| Compound | Symmetry | System | expt. | Functional | Remark | Result |
|---|---|---|---|---|---|---|
| Mo1 Ru3 Si2 | - | (110) surface slab, thickness t ≈ 8 Å (ordered-cell indices) | - | HSE06 | - | calculated band gap 0.00 eV |
| O6 Ru2 Sr1 | P-31m | substitutional C impurity at the O site, C doping level: 16.7% | undoped O6 Ru2 Sr1 (P-31m): band gap = 0.4 eV (single crystal, 10 K, Ru L3 RIXS) | B3LYP | doubtful: the moment doesn't fit the electron count, so bands are partly filled on this k-mesh | calculated widest gap near the Fermi level 0.329 eV; calculated gap between filled and empty levels 0.000 eV; net spin moment of the cell 0.667 μB; largest spin moment on one atom 0.275 μB |
| As1 Cr1 Rh1 | P-62m | (10-10) slab, 5.5 Å thick layer | - | PBEsol | not the ground state | work function 4.41 eV |
| Fischer's salt (K3CoN6O12) | - | neutral K-site vacancy (site 1 of 2), 44-site supercell, all Δμ = 0 relative to the elemental phases | - | PBEsol | - | formation energy 5.03 eV |
| Y2BiTe | R-3m | S substituting for Te, 1 in 7 | - | r2SCAN+rVV10 | - | substitution energy -1.05 eV |
| C2 Cu1 U1 | P4/nmm | (100) slab, 5.2 Å thick layer | - | PBEsol | - | mean distance to the nearest neighbour 1.797 Å; distance between the film's outermost nuclei 3.530 Å; shortest distance between two atoms 1.386 Å |
| Ge2 Li4 N6 Sr3 | C2/m | neutral Ge-site vacancy, 45-atom simulation cell | - | r2SCAN+D3(BJ)-ATM | - | net spin moment of the cell 3.965 μB; largest spin moment on one atom 0.831 μB |
| γ′-GaSe | R-3m | sheet, 2 layers | bulk GaSe (phase not stated): smallest direct gap = 2.11 eV (77 K, at zone centre, electroreflectance) | LDA | - | calculated smallest direct gap 1.308 eV |
| Cs1 I1 O6 Sr2 | R3 | - | - | PBEsol | - | volume 17.8 Å³ per atom |
| TiNb3Co8Al4 | Pm-3m | - | - | AM05 | - | net magnetic moment 0.40 μB per atom |
| Ni1 O1 | R-3m | substitutional S impurity at the O site, sublattice concentration 1/14 | - | PBEsol+DMFT | - | largest lasting moment of a d shell in the paramagnet 1.878 μB; largest instantaneous moment of a d shell 1.908 μB |
| Ag3 Sn1 Sr2 Zn4 | P-4m2 | neutral Sr-site vacancy, 30-atom simulation cell | - | HSE06 | - | density of states within about 0.4 eV of the Fermi level 0.346 states/eV per atom |